Calculated properties

Crystal, Symmetry, System, measured, Functional, Remark, Result
MgAg2SnTe4, "I-4, #82", -, -, MACE-MPA-0 (machine-learned potential), -, cell volume per atom 35 A^3/atom
NiPb4, "Fmmm, #69", -, -, r2SCAN meta-GGA, -, cell volume per atom 27 A^3/atom
anatase-type ZrO2, -, "(110) biaxial strain, ε = -1.2%", unstrained ZrO2 (P21/c): volume 11.72 Å³/atom (diffraction), PET-OMat-S (machine-learned potential), -, cell volume per atom 14 A^3/atom
MoPt4, "I4/m, #87", "(001) biaxial strain, ε = -1%", -, BLYP, -, DOS near E_F (about ±0.2 eV) 0.904 states/eV per atom
Hf2InN, "P6_3/mmc, #194", "(11-20) biaxial strain, ε = +2%", -, HSE06 hybrid DFT, -, cell volume per atom 17 A^3/atom
BaO3, "Aea2, #41", P = 10 GPa, -, r²SCAN+D3(BJ), without LO-TO splitting, top zone-centre optical mode 962 cm^-1
LaY2Sn, "P4/mmm, #123", -, -, r2SCAN meta-GGA, -, density ρ 5.827 g/cc; mean nearest-neighbour distance 3.349 Å; cell length a 3.787 Å; c lattice constant 8.653 Å; Sn-site bond length averaged over the 12 nearest neighbours 3.426 Å
YHf2Rh3, "P4/mmm, #123", -, -, DFT (PBEsol), -, DOS near E_F (about ±0.2 eV) 0.825 states/eV per atom; G_VRH 40.91 GPa; aggregate Young's modulus Y (VRH) 112.5 GPa; c11 189.8 GPa; c12 133.6 GPa; c13 123.7 GPa
BeCdSe2, "I-42d, #122", -, -, DFT (PBEsol), without LO-TO splitting, top zone-centre optical mode 501 cm^-1
rhombohedral Sb, "R-3m, #166", "(11-20) biaxial strain, ε = -1%", unstrained Sb (amorphous): band gap 0.1 eV, HSE12, -, computed band gap E_g 0.0 eV
Ti2CuAl3, "Cmmm, #65", -, -, vdW-DF3-opt1, -, heat of formation -0.4 eV atom⁻¹
Zr3Pt2RhZn3, "P-62m, #189", -, -, PET-OMAD-S (machine-learned potential), -, softest optical mode frequency at q = 0 (negative if unstable) 93.07 cm^-1
W8Hg, "I4/mmm, #139", uniaxially strained by +1.2% along [001], -, DFT (PBEsol), -, cell volume per atom 16 A^3/atom
Rb2TaSCl5, "I4mm, #107", -, -, PET-OMAD-S (machine-learned potential), -, c44 6.96 GPa; Poisson's ratio (Voigt–Reuss–Hill average) 0.292; longitudinal wave speed c_L in a polycrystal 2.372 km s⁻¹; polycrystalline transverse sound velocity 1.286 km s⁻¹; Debye characteristic temperature from elastic data 141.1 K
MgSnPAs, "Cc, #9", -, -, PET-OMat-S (machine-learned potential), -, G_VRH 25.95 GPa; aggregate Young's modulus Y (VRH) 66.36 GPa; highest Γ-point phonon frequency of the simulation cell 336.4 cm^-1; Poisson's ratio (Voigt–Reuss–Hill average) 0.279; longitudinal wave speed c_L in a polycrystal 4.702 km s⁻¹; polycrystalline transverse sound velocity 2.605 km s⁻¹
ZnAlAsS, "R3m, #160", "(0001) biaxial strain, ε = -3.6%", -, MS-B86bl, -, strain energy 29.13 meV per atom; mean in-plane normal stress in the tension-positive convention -6.363 GPa
Zr2CoSi2, "C2/m, #12", uniaxially strained by +1.6% along [010], -, r2SCAN meta-GGA, -, DOS near E_F (about ±0.2 eV) 0.664 states/eV per atom; strain energy 2.354 meV per atom; uniaxial stress σ (positive in tension) 3.058 GPa
In4GaP3As2, "R3m, #160", uniaxially strained by -1.5% along [11-20], -, DFT (PBEsol), without LO-TO splitting, top zone-centre optical mode 328 cm^-1
LiVPd2, "P4/mmm, #123", -, -, mBEEF, -, cell volume per atom 13 A^3/atom
Ga4S4TeSe, "Imm2, #44", at the lattice parameters of Al4S4TeSe, -, DFT-LDA, -, computed band gap E_g 2.0 eV
ordered Ba0.5Sr0.5Te, "P4/mmm, #123", -, -, GLLB-SC, -, computed band gap E_g 3.3 eV
Co2FeAl, Fm-3m, -1% biaxial strain in the (001) plane, -, HSE06 hybrid DFT, -, softest optical mode frequency at q = 0 (negative if unstable) 239.4 cm^-1
CuNiGe3O8, "Cm, #8", "(100) biaxial strain, ε = -2.25%", -, HISS, -, largest on-site spin moment 1.755 Bohr magnetons; strain energy 16.26 meV per atom; mean in-plane normal stress in the tension-positive convention -11.74 GPa
N2S3O2, "C2/c, #15", P = 6 GPa, -, HSE06+D3(BJ), without LO-TO splitting, top zone-centre optical mode 1267 cm^-1